DFT results

[r2SCAN meta-GGA] WIrO6 (P4/mmm) (remark: doubtful: it includes the strain energy of another functional's geometry): ΔHf = -1.37 eV per atom
[SevenNet-0 (machine-learned potential)] Ca2TiZrO6 (P4/mmm): elastic stiffness constant C44 = 72.13 GPa
[AM05] Ga3N2P (P6_3mc), P = 3 GPa: average volume per atom = 13.9 Å³/atom
[HSE06 hybrid DFT] MoSn3S8 (R-3m) (remark: doubtful: a missing or small moment may come from starting with too little spin, or none): calculated energy band gap = 0.00 eV
[DFT (PBEsol)] Na2Mn2AsSb (P4mm), biaxial ε∥ = -2.25%, (001) plane: (001) out-of-plane strain = 1.734 %
[DFT (PBE)] Be2Ti (Fd-3m), P = 9 GPa: density of states N(E) averaged over approximately EF ± 0.2 eV = 0.458 states/eV per atom, spin polarization near EF = 11.68 %, largest local magnetic moment (spin contribution) = 0.801 μ_B
[DFT (PBE)] ordered Sn0.25Si0.75O2 (P2/m), biaxial ε∥ = +0.8%, (001) plane: orientationally averaged effective hole mass (harmonic average) = 1.349 m_0
[r2SCAN meta-GGA] In3As2Sb (Cm), ordered Cm structure with 44% unlike-atom pairs (remark: doubtful: it includes the strain energy of another functional's geometry): energy relative to the Cm ordering with 50% unlike pairs = 4.507 meV atom⁻¹
[MACE-MPA-0 (machine-learned potential)] ilmenite-type manganese metastannate, biaxial ε∥ = +3%, (0001) plane: average volume per atom = 13.0 Å³/atom [measured: unstrained MnSnO3 (R-3): volume = 12.02 Å³/atom (diffraction)]
[rev-vdW-DF2] Sn2Si3C4Ge (R3m): ΔHf = 0.24 eV per atom
[DFT (PBEsol)] RhCoAs (Pnma), uniaxial [010] strain of +3.6%: density of states N(E) averaged over approximately EF ± 0.4 eV = 0.860 states/eV per atom, spin polarization near EF = -18.97 %, largest local magnetic moment (spin contribution) = 0.313 μ_B
[DFT (PBE)] ordered Hf0.5Zr0.5Cl4 (P2) (remark: doubtful): orientationally averaged effective hole mass (harmonic average) = 2.152 m_0
[PBE+D3] Al8P7As (Cm), on the lattice of Ga8P7As (remark: doubtful): conduction-band effective mass = 0.22 m_0
[rev-vdW-DF2] Ni2OSBr2 (Pmm2), P = 4.5 GPa: density of states N(E) averaged over approximately EF ± 0.2 eV = 0.487 states/eV per atom, spin polarization near EF = 18.90 %, largest local magnetic moment (spin contribution) = 0.344 μ_B
[PET-OMat-S (machine-learned potential)] Nb4BPTe2 (P-3m1), biaxial ε∥ = +1.5%, (0001) plane: average volume per atom = 18.6 Å³/atom
[GLLB-SC] PbZn5SeTe5 (P3m1): conduction-band effective mass = 0.24 m_0